compound  symmetry  system  lab value  theory  remark  result
In$_2$ZrCl$_6$  R$\bar{3}$, rhombohedral  -  -  rev-vdW-DF2  -  directional harmonic mean hole mass ⟨1/m$_h$*⟩⁻¹ 0.930 mₑ
Cs2TiWN4  I-4  -  -  MS-PBEl  doubtful  directional harmonic mean hole mass ⟨1/m$_h$*⟩⁻¹ 0.473 mₑ
AgSeO₂F  P2₁/m, No. 11  -  -  PBEsol  doubtful  directional harmonic mean hole mass ⟨1/m$_h$*⟩⁻¹ 1.995 mₑ
Sc$_4$In$_3$N$_7$  I4/mmm, tetragonal  P = 3 GPa  -  LDA  -  directional harmonic mean hole mass ⟨1/m$_h$*⟩⁻¹ 0.488 mₑ
AgInTe2  Pca21  -  -  mBJ  -  directional harmonic mean hole mass ⟨1/m$_h$*⟩⁻¹ 0.418 mₑ; 50th-percentile optical transition energy 3.503 eV
AuRhO$_2$  P6$_3$/mmc, hexagonal  -  -  N12  -  directional harmonic mean hole mass ⟨1/m$_h$*⟩⁻¹ 3.543 mₑ; polycrystalline shear modulus in the Voigt-Reuss-Hill approximation 53.97 GPa; Hill Young's modulus E$_H$ 147.4 GPa; elastic stiffness constant C$_{11}$ 251.8 GPa; elastic stiffness constant C$_{12}$ 113.4 GPa
Ca$_4$BiSe$_2$Cl  I4/mmm, tetragonal  -  -  LDA  doubtful  directional harmonic mean hole mass ⟨1/m$_h$*⟩⁻¹ 0.318 mₑ
C3H5AuClN  P21/m  -  -  r²SCAN+D3(BJ)  -  directional harmonic mean hole mass ⟨1/m$_h$*⟩⁻¹ 3.356 mₑ
15R-ZnS  R3m, rhombohedral  biaxial ε$_∥$ = +1.5%, (0001) plane  unstrained ZnS (phase not stated): hole mass 0.58 m_e (300 K, zincblende and wurtzite not distinguished)  LDA  -  directional harmonic mean hole mass ⟨1/m$_h$*⟩⁻¹ 0.392 mₑ; energy difference ΔE with respect to the unstrained lattice 4.275 meV atom⁻¹; mean in-plane stress (negative in compression) 2.369 GPa
CsRbNiH$_4$  I$\bar{4}$m2, tetragonal  -  -  r²SCAN  doubtful  directional harmonic mean hole mass ⟨1/m$_h$*⟩⁻¹ 8.852 mₑ
TlInB$_2$O$_6$  R$\bar{3}$, rhombohedral  biaxial ε$_∥$ = -3%, (11$\bar{2}$0) plane  -  PBEsol  -  directional harmonic mean hole mass ⟨1/m$_h$*⟩⁻¹ 1.255 mₑ; energy difference ΔE with respect to the unstrained lattice 15.07 meV atom⁻¹; mean in-plane stress (negative in compression) -7.341 GPa
alpha-PbO  P4/nmm  +2.25% shear strain between [100] and [001]  -  rVV10  -  directional harmonic mean hole mass ⟨1/m$_h$*⟩⁻¹ 3.100 mₑ; energy difference ΔE with respect to the unstrained lattice 0.574 meV atom⁻¹; shear stress 0.393 GPa
C$_{18}$H$_{14}$N$_2$S$_4$  P2$_1$/c, monoclinic  biaxial ε$_∥$ = +1%, (100) plane  -  r²SCAN+D4  doubtful  directional harmonic mean hole mass ⟨1/m$_h$*⟩⁻¹ 5.492 mₑ
BiNbO$_4$  P2/c, monoclinic  -  -  LMBJ  -  directional harmonic mean hole mass ⟨1/m$_h$*⟩⁻¹ 0.914 mₑ
NiWO4  P2/c  +4.5% uniaxial strain along [010]  unstrained NiWO4 (P2/c): ordered moment 2.25 μB (single crystal, for Ni, single-crystal neutron diffraction)  PBEsol  -  directional harmonic mean hole mass ⟨1/m$_h$*⟩⁻¹ 1.035 mₑ; maximum atom-resolved spin moment 1.519 μB; energy difference ΔE with respect to the unstrained lattice 11.23 meV atom⁻¹; uniaxial stress (tension positive) 7.821 GPa
Li$_2$MoO$_4$  Fd$\bar{3}$m, cubic  -  -  HSE06  doubtful  directional harmonic mean hole mass ⟨1/m$_h$*⟩⁻¹ 1.819 mₑ